According to DFT (LDA), SnGe13 [Cm, #8] has a volume of 22.6 Å³/atom.
At the DFT-r2SCAN level, Ga4PSb3 [P-4m2] shows a volume of 26.6 Å³/atom.
According to MACE-MPA-0 (machine-learned potential), Li2CSe3 [P6_3/mcm, #193] (remark: doubtful: it relaxed to a cell whose proportions differ from the given one's by over 8%) has a volume of 19.2 Å³/atom.
At the DFT-PBE level, L10 FePt ((001)-plane biaxial strain: +0.8%) shows a volume of 14.1 Å³/atom. When unstrained FePt (P4/mmm) is measured, the volume is 13.70 Å³/atom (diffraction).
According to DFT-PBE, ZrTiSi4 [Amm2, #38] (-0.5% axial strain in the [010] direction) has a volume of 15.6 Å³/atom.
According to DFT-PBE, Ti4WC5 [R-3m] has a volume of 10.2 Å³/atom.
At the DFT-PBEsol level, CaPt5 [P6/mmm, #191] shows a volume of 17.8 Å³/atom.
At the DFT-PBEsol level, CaCH2O3Cl [C2/m] (-2% biaxial strain in the (001) plane) shows a volume of 11.3 Å³/atom. Measurements on unstrained CaCH2O3Cl (C2/m) find a volume of 11.88 Å³/atom (diffraction).
At the SevenNet-0 (machine-learned potential) level, CuBiSe2 [R3m, #160] shows a volume of 28.0 Å³/atom.
According to DFT-PBE, Ga3Al4PAs6 [Cm] has a volume of 23.2 Å³/atom.
According to DFT-PBE, KNbSe3 [R3m, #160] has a volume of 28.2 Å³/atom.
At the DFT-PBE level, Co2Al13Pb [Amm2] shows a volume of 16.5 Å³/atom.
According to MACE-MPA-0 (machine-learned potential), NiCu9 [P-6m2] has a volume of 11.9 Å³/atom.
At the DFT-PBEsol level, AgCd2AlTe4 [Pmm2, #25] shows a volume of 32.2 Å³/atom.
At the DFT-PBEsol level, Sn3Si4C5Ge2 [Cm] shows a volume of 15.1 Å³/atom.
According to PET-MAD-S 1.6 (machine-learned potential), Cr2Tl [I4/mmm, #139] ((001)-plane biaxial strain: -3%) has a volume of 15.4 Å³/atom.
At the EAM (force field) level, Fe9CoPt2 [P2/m, #10] shows a volume of 11.5 Å³/atom.
At the DFT-PBEsol level, WTiO4 [Pmn2_1, #31] ((001)-plane biaxial strain: -1%) shows a volume of 10.7 Å³/atom.
According to GFN1-xTB (tight binding), Mo4S3Se5 [P3m1, #156] ((0001)-plane biaxial strain: +1.6%) (remark: doubtful: it relaxed to a cell whose proportions differ from the given one's by over 8%) has a volume of 19.9 Å³/atom.
At the revPBE level, RuAl2 [I4/mmm, #139] (pressure: 12 GPa) shows a volume of 13.4 Å³/atom.
According to SevenNet-l3i5 (machine-learned potential), breithauptite (NiSb) [P63/mmc] has a volume of 17.5 Å³/atom. Experimentally, it has a volume of 17.28 Å³/atom (diffraction).
At the DFT-PBE level, Sr2HfTiO6 [Fm-3m] shows a volume of 13.2 Å³/atom.
At the MACE-MPA-0+D3(BJ) (machine-learned potential) level, tetragonal SrHfO3 [I4/mcm] shows a volume of 13.7 Å³/atom.
According to SevenNet-0 (machine-learned potential), MnPtNi2 [P2/m, #10] has a volume of 12.8 Å³/atom.